Simulation summary

| Crystal | Space group | Case | Method | Remark | Heat of formation [eV/atom] | expt. |
|---|---|---|---|---|---|---|
| Y2CoIr2Pd | C2/m | - | PBEsol | not the ground state | -0.64 | - |
| sodium trichloride | No. 166 | - | PET-OMAD-S (machine-learned potential) | - | -0.94 | - |
| Li2MoO4 | Fd-3m | - | PBEsol | - | -2.19 | Li2MoO4 (R-3): formation enthalpy -1520 kJ/mol, or -2.251 eV/atom (298.15 K, National Bureau of Standards evaluation of thermochemical measurements) |
| PtPdAgGa | P4mm | - | optB86b-vdW | - | -0.41 | - |
| Ta$_5$CoSi$_2$ | No. 115 | - | LAK | doubtful: it includes the strain energy of another functional's geometry | -0.15 | - |
| NbRh$_2$Cu$_3$Al$_2$ | No. 156 | - | PBEsol | - | -0.25 | - |
| CdMnS$_2$ | No. 160 | - | PBEsol | not the ground state | -0.50 | - |
| PtAuPb$_2$ | No. 164 | - | rMS-RPBEl | - | -0.15 | - |
| Ta$_5$Pb$_2$C$_3$ | No. 166 | - | SG4 | doubtful: it includes the strain energy of another functional's geometry | -0.32 | - |
| AgPS$_2$ | No. 99 | - | PBEsol+D3(BJ) | - | -0.21 | - |
| NaAlSiO4 | I-4 | I-4 order with 33% unlike pairs | revTPSS | doubtful: it includes the strain energy of another functional's geometry | -2.67 | NaAlSiO4 (nepheline, P63): formation enthalpy -2105.4 kJ/mol, or -3.1174 eV/atom (298 K) |
| Sr$_2$Y$_2$O$_5$ | No. 123 | - | MS2 | - | -3.17 | - |
| chalcopyrite cadmium tin arsenide | - | - | HSE06 | - | -0.21 | formation enthalpy -60.7 kJ/mol |
| Sc2CoGa | P4/mmm | - | r2SCAN+rVV10 | - | -0.56 | - |
| InSnPS6 | R3 | - | PBEsol+D3(BJ) | doubtful: it includes the strain energy of another functional's geometry | -0.42 | - |
| La$_3$Mg$_4$Y | No. 123 | - | PBEsol | - | -0.09 | - |
| Mn3Co4Ga | I4/mmm | - | PBEsol | - | -0.10 | - |
| Hf$_2$Ag | No. 65 | - | r²SCAN | - | 0.16 | - |
| H$_3$S$_2$ | No. 1 | - | r2SCAN+D3(BJ) | - | -0.18 | - |
| TiRuNi$_3$Al$_3$ | No. 38 | - | HSE06 | doubtful: it includes the strain energy of another functional's geometry | -0.74 | - |
| Y$_2$TeS | No. 160 | - | r²SCAN | - | -1.96 | - |
| LuCo | No. 166 | - | LDA | doubtful: it includes the strain energy of another functional's geometry | 0.22 | - |
| B$_6$PN$_3$Sb$_2$ | No. 156 | - | PET-OMat-S (machine-learned potential) | - | 0.28 | - |
| Au$_2$CuSb$_4$ | No. 166 | - | r²SCAN | - | 0.06 | - |